DFT results

L12 ZnPt3 (No. 221) | PET-OMAD-S (machine-learned potential) | cell volume per atom: 14.5 A^3/atom; vs experiment: volume 14.75 Å³/atom (diffraction)
lithium niobite (LiNbO2), -0.75% equibiaxial strain in (0001) | DFT (LDA) | E(ε) − E(0): 1.998 meV/atom | mean biaxial stress (tension positive): -4.451 GPa
Nb1 Re2 (No. 139) | DFT-r2SCAN | enthalpy of formation: -0.08 eV per atom
fcc VH2 | DFT-r2SCAN | intrinsic resistivity at 300 K: 14.3 μΩ·cm
cubic perovskite CsCdBr3 (No. 221) | DFT-PBEsol (remark: without LO-TO splitting) | top zone-centre optical mode: 155 cm-1
L12 ZrIr3, +1.5% equibiaxial strain in (001) | DFT (LDA) | mean density of states in a window of roughly ±0.2 eV centred on EF: 0.667 states/eV per atom | ⟨vF⟩: 5.379 10⁵ m/s | E(ε) − E(0): 8.919 meV/atom | mean biaxial stress (tension positive): 6.336 GPa
ordered Ta0.5Nb0.5Ru (No. 123) | DFT (LDA) | mean density of states in a window of roughly ±0.2 eV centred on EF: 0.826 states/eV per atom | ⟨vF⟩: 4.212 10⁵ m/s
ordered Cs0.25Rb0.75I (No. 221) | DFT-PBEsol | linear birefringence (e-ray index minus o-ray index): 0.000
KH (Fm-3m) | DFT-PBE | bulk modulus: 14 GPa; vs experiment: bulk modulus 15.6 GPa (powder, high-pressure X-ray diffraction)
Ga1 N3 Sc2 (No. 139) | DFT-PBE | computed Eg (direct): 0.486 eV
Cu1 Sc1 Sn1 (No. 216) | DFT (LDA) | cell volume per atom: 18.6 A^3/atom
Al1 Cu3 (No. 187), at the lattice parameters of NiCu3 | DFT-r2SCAN | (ρλ)_ab: 9.151 10⁻¹⁶ Ω m² | ρλ figure of merit for c-axis transport: 9.056 10⁻¹⁶ Ω m²
Hf1 Ni1 Ru1 Si2 (No. 119) | DFT-r2SCAN (remark: doubtful: it includes the strain energy of another functional's geometry) | enthalpy of formation: -0.75 eV per atom
Ti2YN (P63/mmc) | DFT-PBEsol | computed bandgap energy: 0.00 eV
F1 H3 K4 (No. 221) | DFT-PBEsol | low-frequency dielectric constant: 7.5
δ-TiH2 (Fm-3m) | rev-vdW-DF2 | mean density of states in a window of roughly ±0.2 eV centred on EF: 0.585 states/eV per atom | ⟨vF⟩: 1.899 10⁵ m/s
rock-salt InP | DFT-PBEsol (remark: without LO-TO splitting) | top zone-centre optical mode: 173 cm-1; vs experiment: InP (zinc blende, F-43m): highest zone-centre phonon 305 cm⁻¹ (single crystal, 300 K, Raman scattering)
vacancy-ordered double perovskite Cs2TeI6, +1.6% equibiaxial strain in (001) | DFT-PBEsol | E(ε) − E(0): 0.940 meV/atom | mean biaxial stress (tension positive): 0.219 GPa
Cu2O (Pn-3m), at 5 GPa | DFT-PBEsol | cell volume per atom: 12.2 A^3/atom; vs experiment: Cu2O (Pn-3m) at ambient pressure: volume 12.97 Å³/atom (diffraction)
zinc-blende ZnS (No. 216), +2% biaxial strain parallel to (001), zero out-of-plane strain | HSE06@PBE | computed Eg (direct): 3.142 eV; vs experiment: unstrained ZnS (zincblende, F-43m): band gap 3.85 eV (19 K, measured value quoted from literature)
LuAuGe (P63mc), +1.5% biaxial strain in the (0001) plane | DFT-r2SCAN (remark: doubtful) | mean density of states in a window of roughly ±0.2 eV centred on EF: 0.109 states/eV per atom
GaAl3N4 (P-4m2) | PET-OMAD-S (machine-learned potential) | cell volume per atom: 10.7 A^3/atom
Ir3Ni (P-6m2) | PET-OMAD-S (machine-learned potential) | elastic tensor component C44: 106.5 GPa | νH: 0.299 | longitudinal wave velocity of the polycrystalline aggregate: 5.187 km s⁻¹ | shear sound speed (polycrystalline): 2.775 km s⁻¹ | Debye temperature derived from elastic moduli: 389.7 K
berndtite (SnS2) (No. 164), +0.8% equibiaxial strain in (0001) | PBE+D3(BJ) | elastic tensor component C33: 29.94 GPa | elastic tensor component C44: 12.12 GPa | E(ε) − E(0): 1.168 meV/atom | mean biaxial stress (tension positive): 1.121 GPa | νH: 0.230; vs experiment: unstrained SnS2 (2H (also labelled 1T), trigonal berndtite, P-3m1): C33 39 GPa (single crystal, 295 K, rho*v_L^2 from time-domain Brillouin scattering velocity)